DFT results

Formula; Symmetry; System; Functional; Remark; Result; experiment
WMo7N8; P2/m; -; SevenNet-0 (machine-learned potential); -; volume 10.2 Å³/atom; -
In2AlGaMg2O8; #6; -; DFT (PBE); -; calculated smallest direct gap 2.291 eV; -
L12 Pd3Sn; Pm-3m; -; r2SCAN meta-GGA; -; volume 16.1 Å³/atom; volume = 15.71 Å³/atom (diffraction)
Al3NPAs; #156; -; r2SCAN meta-GGA; -; bulk modulus 99 GPa; -
NiSi; #194; -; DFT-LDA; -; formation energy 0.02 eV/atom; NiSi (Pnma): formation enthalpy = -0.442 eV/atom (298 K)
Zn7S5Se2; #160; -; PET-OMat-S+D3(BJ) (machine-learned potential); -; formation energy -0.80 eV/atom; -
body-centered cubic Ta; -; -; DFT-LDA; -; "density of states within about 0.2 eV of the Fermi level 1.290 states/eV per atom; mean Fermi velocity 6.294 10⁵ m/s; Drude plasma energy (mean over directions) 9.421 eV; resistivity times mean free path, ρλ (mean over directions) 3.991 10⁻¹⁶ Ω m²"; plasma energy = 7.2 eV (295 K, Drude fit)
HfC; Fm-3m; on the lattice of NbC; DFT (PBEsol); without LO-TO splitting; highest zone-center phonon 544 cm-1; -